First-principles data

| Compound | Space group | Case | Theory | Remark | Result | measured |
|---|---|---|---|---|---|---|
| Sc3Ge2N3O4 | I-4m2 | - | SevenNet-0 (machine-learned potential) | without LO-TO splitting | maximum zone-center phonon frequency (no LO-TO splitting) 948 cm⁻¹ | - |
| BaScIr6Si4 | P6/mmm | at 3 GPa | PBEsol | doubtful | DOS near EF (about ±0.4 eV) 0.333 states/eV per atom | - |
| sellaite (MgF2) | - | on the lattice of FeF2 | PBEsol | - | second-order elastic constant C33 129.5 GPa; second-order elastic constant C44 47.22 GPa | unstrained MgF2 (P42/mnm): C44 56.64 GPa (single crystal, 300 K); unstrained MgF2 (tetragonal, P42/mnm): C33 199 GPa (single crystal, 298 K) |
| RuNiGeSi | P21 | +1% uniaxial strain along [010], other dimensions held | PBE | - | elastic strain energy 1.006 meV per atom; uniaxial stress (tension positive) 2.510 GPa | - |
| CsKNiF6 | F-43m | - | HSE06 | - | calculated band gap Eg 4.2 eV | - |
| Fe3TlTe3 | P63/m | +0.8% uniaxial strain along [0001] | LDA | - | DOS near EF (about ±0.4 eV) 0.713 states/eV per atom; near-EF spin polarization 38.05 %; largest single-site spin moment (m_max) 2.017 Bohr magnetons | - |
| Eu6Os7Ga16 | Fm-3m | - | PBE+U | - | volume 19 Å^3/atom | - |
| Hf2TiS6 | - | sheet, -1.5% biaxial strain in its plane | PBEsol | - | mean nearest-neighbour (NN) spacing 2.456 angstrom; thickness d from the bottommost to the topmost atom 3.002 angstrom; minimum distance from Ti to its nearest neighbors 2.412 angstrom; distance from titanium to the furthest atom in its first coordination sphere 2.429 angstrom | - |
| InNbO4 | Cmmm | at 15 GPa | PBEsol | - | volume 11 Å^3/atom | InNbO4 (P2/c) at ambient pressure: volume 11.96 Å³/atom (diffraction) |
| CuGaO2 | I4mm | at 12 GPa | r2SCAN+D3(BJ) | - | unit-cell parameter a 3.856 angstrom; cell parameter along the c axis 5.822 angstrom; mass density 6.341 g/cc; mean nearest-neighbour (NN) spacing 1.942 angstrom; minimum distance from Cu to its nearest neighbors 1.933 angstrom; distance from copper to the furthest atom in its first coordination sphere 1.933 angstrom | CuGaO2 (R-3m) at ambient pressure: density 6.034 g/cm³ (X-ray) |
| ordered MoS1.25Se0.75 | P3m1 | - | PBE+D3(BJ) | - | E_f -0.9 eV atom⁻¹ | - |
| rock salt InN | - | - | RPBE | without LO-TO splitting | maximum zone-center phonon frequency (no LO-TO splitting) 236 cm⁻¹ | InN (F-43m): highest zone-centre phonon 457 cm⁻¹ (film, Raman scattering) |